Calculated properties

Q: What does DFT-LDA give for Mo4Se7S (Cm) (remark: doubtful: it includes the strain energy of another functional's geometry)?
A: The enthalpy of formation is -0.6 eV/atom.

Task: estimate the r²SCAN result for TaNbW2Mo8 (P-1) (-1.2% biaxial strain in the (100) plane).
Answer: maximum distance from Ta to its first-shell neighbors 2.779 angstrom and out-of-plane strain normal to (100) 1.157 %

Q: What does PET-MAD-S 1.6+D3(BJ) (machine-learned potential) give for AgRb₄H₅ (R3̄m)?
A: The enthalpy of formation is 0.0 eV/atom.

Q: What does GGA-PBEsol give for BeMg3Se4 (I-42m)?
A: The second-order elastic constant C13 is 45.96 GPa, the second-order elastic constant C33 is 69.12 GPa, the second-order elastic constant C44 is 28.21 GPa, the VRH Poisson's ratio is 0.333, the polycrystalline longitudinal sound velocity is 4.811 km/s and the polycrystalline transverse sound velocity is 2.407 km/s.

Q: What does GGA-PBEsol give for ZnHgMg₂Te₃Se (Pm)?
A: The orientationally averaged effective hole mass (harmonic average) is 0.550 mₑ, the Voigt–Reuss–Hill shear modulus is 14.79 GPa, the polycrystalline Young's modulus (Hill) is 39.77 GPa, the ω_max(Γ) of the simulation cell is 266.2 cm-1, the excess enthalpy over a mechanical mixture of Pmm2 Mg₂HgZnTe₄ and Pmm2 Mg₂HgZnSe₄ is 7.726 meV/atom and the VRH Poisson's ratio is 0.345.

Task: estimate the GGA-PBEsol result for Ni₂FeSe₄ (C2/m) (remark: doubtful: it relaxed to a cell whose proportions differ from the given one's by over 8%).
Answer: volume 16 Å³ per atom

Q: What does GGA-PBEsol give for W₂CSi (Pmc2₁)?
A: The minimum optical phonon frequency ω_min at the Γ point (imaginary modes negative) is 79.22 cm-1.

Q: What does Stillinger-Weber (force field) give for Zn₂HgCdTe₂Se₂ (P2)?
A: The polycrystalline transverse sound velocity is 1.977 km/s and the Debye temperature from elastic constants is 216.8 K.

Q: What does HISS+SOC give for HfMoTi2Si4 (Pm)?
A: The computed bandgap is 0.0 eV.

Task: estimate the r²SCAN result for SrBa₃N₄Br₂ (P1).
Answer: enthalpy of formation -1.3 eV/atom

Task: estimate the HSE result for TlAgSe (Pnma).
Answer: volume 25 Å³ per atom
Experimentally, it has a volume of 25.11 Å³/atom (diffraction).

Q: What does WC give for V₄WMn (I4̄m2)?
A: The net magnetization is 0.3 μB/atom.

Q: What does DFT-LDA give for Cd₅OS₄ (I4̄m2)?
A: The second-order elastic constant C13 is 70.20 GPa, the second-order elastic constant C33 is 77.38 GPa, the second-order elastic constant C44 is 22.76 GPa, the VRH Poisson's ratio is 0.397, the polycrystalline longitudinal sound velocity is 4.314 km/s and the polycrystalline transverse sound velocity is 1.780 km/s.

Task: estimate the revTPSS result for L21 SnCo₂Mn.
Answer: average DOS within approximately ±0.2 eV of the Fermi level 0.354 states/eV per atom, average Fermi velocity 5.164 10⁵ m/s, spin polarization near the Fermi level 70.15 % and largest local spin magnetic moment μ_spin 3.176 μ_B
Measurements on it find an ordered moment of 3.6 μB (L2_1, for Mn).

Q: What does HSE give for Al₂GaIn₃N₆ (P3m1) ((0001) in-plane biaxial strain of +2.4%)?
A: The computed lowest direct bandgap is 1.669 eV, the strain-induced change in total energy is 14.72 meV/atom and the ⟨σ∥⟩ (tension positive) is 7.271 GPa.

Q: What does HSE give for TlNa₂PSe₄ (I4̄2m) (under 2 GPa pressure)?
A: The minimum optical phonon frequency ω_min at the Γ point (imaginary modes negative) is 19.92 cm-1.

Task: estimate the HSE result for Nb₂ScLuO₈ (Cm) (fixed LuAlNb₂O₈ cell).
Answer: computed bandgap 5.0 eV

Task: estimate the GGA-PBEsol result for MgHgSe₂ (Pmc2₁) ((001) in-plane biaxial strain of +2.4%).
Answer: minimum optical phonon frequency ω_min at the Γ point (imaginary modes negative) 21.65 cm-1

Task: estimate the r²SCAN result for Na2InI3 (Immm).
Answer: ω_max(Γ) of the simulation cell 143.7 cm-1

Task: estimate the rSCAN result for TiP (Fm-3m).
Answer: average DOS within approximately ±0.2 eV of the Fermi level 0.636 states/eV per atom and average Fermi velocity 5.368 10⁵ m/s

Q: What does GGA-PBEsol give for Zn₃MgS₃Te (Pmn2₁)?
A: The minimum optical phonon frequency ω_min at the Γ point (imaginary modes negative) is 52.62 cm-1, the mean high-frequency relative permittivity is 6.213 and the isotropically averaged refractive index n(λ → ∞) is 2.493.

Task: estimate the PET-OMAD-S (machine-learned potential) result for AlGaCu₂Se₄ (I4̄) (shear strain of +5.4% between the [110] and [001] directions).
Answer: strain-induced change in total energy 7.452 meV/atom and σ_shear 2.083 GPa

Task: estimate the vdW-DF-cx result for VTa₂C (P6₃/mmc).
Answer: volume 14 Å³ per atom

Task: estimate the PET-OMat-S (machine-learned potential) result for PbSrTe₂ (R3̄m).
Answer: enthalpy of formation -1.1 eV/atom